| formula | symmetry | case | expt. | method | remark | result |
|---|---|---|---|---|---|---|
| CuBr-IV | - | - | - | LDA | - | wavenumber of the lowest-lying optical phonon at the Brillouin zone centre (negative if imaginary) 66.04 cm-1 |
| palladium nickel silicide (PdNiSi$_2$) | P4mm | at 4.5 GPa | - | GGA-PBEsol | - | electronic density of states near the Fermi level (within about 0.2 eV) 0.277 states/eV per atom; mean magnitude of the group velocity on the Fermi surface 6.424 10⁵ m/s |
| cadmium titanium nitride (CdTiN$_2$) | R$\bar{3}$m | +0.8% biaxial strain in the (0001) plane | - | GGA-PBEsol | - | strain energy per atom 1.786 meV/atom; mean in-plane stress (negative in compression) 3.282 GPa |
| w-BAs | - | - | BAs (zincblende, F-43m): density 5.22 g/cm³ (300 K) | GGA-PBEsol | - | unit-cell parameter a 3.361 angstrom; lattice constant c 5.565 angstrom; ρ 5.229 g/cm³; ⟨d$_{NN}$⟩ 2.063 angstrom |
| Ta5NbN6 | Imm2 | +1.6% biaxial strain in the (001) plane | - | GGA-PBE | - | unit-cell parameter a 5.933 angstrom; unit-cell parameter b 9.208 angstrom; lattice constant c 5.176 angstrom; ρ 12.71 g/cm³; ⟨d$_{NN}$⟩ 2.099 angstrom; shortest center-to-vertex distance in the Nb coordination polyhedron 2.053 angstrom |
| GeGa$_2$Te$_4$ | I$\bar{4}$m2 | - | - | GGA-PBEsol | - | ΔE$_f$ -0.07 eV/atom |
| Mn$_2$Sb$_2$O$_5$ | P$\bar{3}$m1 | at 3 GPa | - | optB88-vdW | - | net magnetic moment μ 1.11 μB/atom |
| LiZnP | F-43m | +2.25% uniaxial strain along [110], other dimensions held | - | PET-MAD-S 1.6 (machine-learned potential) | - | strain energy per atom 3.497 meV/atom; axial stress under uniaxial loading (tensile positive) 3.068 GPa |
| BiTeCl | P6$_3$mc | +2% biaxial strain in the (0001) plane | - | PBE+D3(BJ) | without LO-TO splitting | top zone-centre optical mode 186 cm-1 |
| B2S2Te | I41md | - | - | HSE06 | - | calculated E$_g$^dir 2.713 eV |
| VSTe | P-3m1 | - | - | LDA | doubtful; without LO-TO splitting | top zone-centre optical mode 388 cm-1 |
| ceria (CeO$_2$) | - | +2% biaxial strain in the (111) plane, other dimensions held | - | LDA | doubtful | m$_h$* (harmonic average over directions) 1.413 m_0 |
| zirconium molybdenum cobalt silicide (ZrMoCoSi$_2$) | I$\bar{4}$m2 | - | - | MACE-MPA-0 (machine-learned potential) | - | cell volume per atom 15.2 Å3/atom |
| ordered AlAs$_{0.5}$Sb$_{0.5}$ | R3m | - | - | GGA-PBEsol | - | m$_h$* (harmonic average over directions) 0.219 m_0; G$_{Hill}$ 32.93 GPa; E$_{Hill}$ 83.71 GPa; C$_{11}$ 109.8 GPa; C$_{12}$ 37.90 GPa |
| GdIr$_4$Sn$_{12}$ intermetallic | Im$\bar{3}$ | - | - | PBE+U | - | cell volume per atom 25.1 Å3/atom |
| ordered W$_{0.5}$Mo$_{0.5}$S$_2$ | - | 2D sheet, -1% biaxial strain in its plane | - | Stillinger-Weber (force field) | - | strain energy per atom 2.582 meV/atom; average in-plane stress (tensile positive) -1.517 N/m |
| Heusler Ni$_2$MnSn | - | +1.6% biaxial strain in the (111) plane | unstrained Ni2MnSn (Fm-3m): volume 13.85 Å³/atom (diffraction) | GGA-PBEsol | - | cell volume per atom 13.5 Å3/atom |
| B2 IrAl | Pm$\bar{3}$m | - | formation enthalpy -185 kJ/mol (give or take 0.018, by direct synthesis calorimetry) | SCAN | - | ΔE$_f$ -1.20 eV/atom |
| calcium manganese sulfide (CaMnS$_3$) | P6$_3$mc | - | - | MACE-MPA-0 (machine-learned potential) | - | cell volume per atom 20.1 Å3/atom |
| manganese mercury telluride (Mn$_2$HgTe$_3$) | I$\bar{4}$m2 | spins alternating (100) planes | - | HSEsol | - | largest atomic spin magnetic moment 4.418 Bohr magnetons |
| CoCu$_3$ intermetallic | Pm$\bar{3}$m | - | - | GGA-PBEsol | - | cell volume per atom 11.1 Å3/atom |
| chromium manganese gallium nitride (CrMn$_2$GaN) | P4/mmm | -3% biaxial strain in the (001) plane | - | LDA | - | perpendicular strain ε$_⊥$ along the (001) normal 1.618 % |
| niobium tungsten molybdenum sulfide (NbWMo$_2$S$_8$) | P3m1 | - | - | GFN1-xTB (tight binding) | without LO-TO splitting | top zone-centre optical mode 441 cm-1 |
| tin iodide (SnI$_2$) | - | 2D sheet, on the lattice of PbI2 | - | SCAN | - | E$_{vac}$ − E$_{CBM}$ 3.91 eV |